First-principles data

At the GGA-PBEsol level, Ti5N4 [I4/m] shows a formation energy per atom of -1.84 eV atom⁻¹. At the rev-vdW-DF2 level, Al2Ga5N4As3 [Imm2] shows a cell volume per atom of 15.7 Å^3/atom. At the SCAN level, KCdCO3H [P-6m2] (in the unit cell of KCdCO3F) shows an electron effective mass m* of 0.36 m0. According to SevenNet-l3i5 (machine-learned potential), ZrTi7Au2Ag2 [I4mm] (under biaxial strain of +2.25% in the (001) plane) has a cell volume per atom of 17.9 Å^3/atom. At the r²SCAN level, Bi4SnTe4 [C2/m] (on the lattice of Y4SnTe4) shows an average nearest-neighbor distance ⟨dNN⟩ of 3.038 Å and a mean distance between the bismuth site and the 6 closest atoms of 3.135 Å. According to GW (G0W0 from HSE06), Ag4C4N4Te3S [Pm] (under biaxial strain of +1.5% in the (001) plane) has an E_onset (α = 10 μm⁻¹) of 3.985 eV, an optical reflectivity at a wavelength of 589 nm of 12.51 %, a refractive index at 589 nm of 2.095, a refractive index at 193 nm of 2.205 and an optical constant k at λ = 193 nm of 1.463. According to PET-OMAD-S+D3(BJ) (machine-learned potential), Cs3Cl2Br [P-3m1] has a cell volume per atom of 40.3 Å^3/atom. At the r²SCAN level, MnNiS2O8 [P-3m1] shows a bulk modulus B of 106 GPa. As measured, Cr2N (P-31m) has a volume of 9.97 Å³/atom (diffraction). At the HSE level, β-chromium heminitride shows a cell volume per atom of 9.2 Å^3/atom. At the optB86b-vdW+SOC level, PuGe2 [C2/c] shows a net magnetic moment μ of 0.00 Bohr magnetons per atom. At the DFT-LDA level, W4IrRhAl6 [P-3m1] (remark: doubtful: it includes the strain energy of another functional's geometry) shows a formation energy per atom of -0.33 eV atom⁻¹. According to TASK, Ta3Nb4C2N5 [R3m] (under 12 GPa pressure) has a density of states within about 0.4 eV of the Fermi energy of 0.337 states/eV per atom. According to r²SCAN, Nb2TaVPb4Sb4 [I4mm] has a formation energy per atom of 0.21 eV atom⁻¹. At the r²SCAN level, RbMoTeO6 [P-31m] shows a net magnetic moment μ of 0.06 Bohr magnetons per atom. At the HSE level, V6MnCo [Cmmm] (under biaxial strain of -0.75% in the (010) plane) shows a density of states within about 0.4 eV of the Fermi energy of 0.628 states/eV per atom, an E(ε) − E(0) of 2.186 meV atom⁻¹ and a mean in-plane stress (negative in compression) of -3.856 GPa. Measurements on unstrained CuV2O6 (triclinic, P-1) find an ordered moment of 0.72 μB (for Cu, 0 K, powder neutron diffraction with NMR extrapolation). At the GGA-PBEsol level, CuV2O6 [P-1] (+2% uniaxial strain along [001], other dimensions held) shows a max. atomic spin moment ms of 0.567 μB, an E(ε) − E(0) of 1.749 meV atom⁻¹ and a uniaxial stress σ (positive in tension) of 2.233 GPa. At the optB88-vdW level, Cs2LiRhF6 [Fm-3m] shows a theoretical band-gap energy of 1.77 eV. At the DFT-LDA level, Nb2Se5 [Pmmn] (remark: doubtful: it includes the strain energy of another functional's geometry) shows a formation energy per atom of -0.35 eV atom⁻¹. At the r²SCAN level, Rb3NbSeTe3 [R3m] shows an electron effective mass m* of 1.03 m0. At the CHGNet 0.3.0 (machine-learned potential) level, AgZnTaO4 [I-4] shows a G_VRH of 5.57 GPa, a modulus of elasticity (Hill average) of 15.99 GPa, an elastic stiffness c11 of 45.90 GPa, an elastic stiffness c12 of 34.38 GPa, an elastic stiffness c13 of 42.06 GPa and an elastic stiffness c33 of 57.33 GPa. At the SevenNet-l3i5 (machine-learned potential) level, YRu2NiGa4 [R-3m] shows a cell volume per atom of 16.0 Å^3/atom. According to GGA-PBEsol, Cd5SSe3Te [R3m] has a cell volume per atom of 22.7 Å^3/atom. According to vdW-DF-C09, Rb3NbO4 [I-42m] has an electron effective mass m* of 0.56 m0. At the vdW-DF-C09 level, Ni3PtAg5 [Imm2] (ISPIN = 1) shows a density of states within about 0.4 eV of the Fermi energy of 1.159 states/eV per atom.